First-principles data

With r²SCAN, we obtain for Hf6Ga2CN (Fm-3m) a mean atomic volume of 17.1 Å³ per atom.

Calculations on RbNb3O2N4 (Cmcm, no. 63) with r²SCAN+rVV10 yield a mean atomic volume of 15.4 Å³ per atom.

With GGA-PBE, we obtain for Ba4Zr3O10 (I4/mmm) (no spin) a mean atomic volume of 16.0 Å³ per atom.

With r²SCANh, we obtain for RbLiHfO3 (Cmcm) a mean atomic volume of 14.7 Å³ per atom.

Calculations on FeCN2 (P6_3/mmc, no. 194) with r²SCAN yield a mean atomic volume of 10.2 Å³ per atom. As measured, it has a volume of 10.87 Å³/atom (293 K, diffraction).

Calculations on Ga3O4F (P-3, no. 147) with r²SCAN+rVV10 yield a mean atomic volume of 10.0 Å³ per atom.

Calculations on Mn2FeCo3Si3 (Amm2) with r²SCAN yield a mean atomic volume of 11.8 Å³ per atom.

With r²SCAN, we obtain for RhPdCd2 (Fm-3m) a mean atomic volume of 16.5 Å³ per atom.

With r²SCAN, we obtain for Ca2OsSi2 (Immm, no. 71) a mean atomic volume of 20.0 Å³ per atom.

Calculations on Cs4CaNi3F12 (R-3m, no. 166) with r²SCAN+U yield a mean atomic volume of 16.8 Å³ per atom.

With r²SCAN+rVV10, we obtain for Pr2TlSb4 (P-4m2, no. 115) a mean atomic volume of 30.9 Å³ per atom.

With r²SCAN+U, we obtain for Li2Mn3O2F4 (C2, no. 5) a mean atomic volume of 11.7 Å³ per atom.

Calculations on NaMnGa2As (P4/nmm) with r²SCAN yield a mean atomic volume of 19.8 Å³ per atom.

Calculations on Ti2Te3 (P-3m1, no. 164) with r²SCAN+rVV10 yield a mean atomic volume of 26.8 Å³ per atom.

Calculations on BaW3O9 (P6/mmm) with r²SCAN yield a mean atomic volume of 14.1 Å³ per atom.

With r²SCAN+rVV10, we obtain for Cs2PtI2Cl4 (I4/mmm, no. 139) a mean atomic volume of 31.9 Å³ per atom.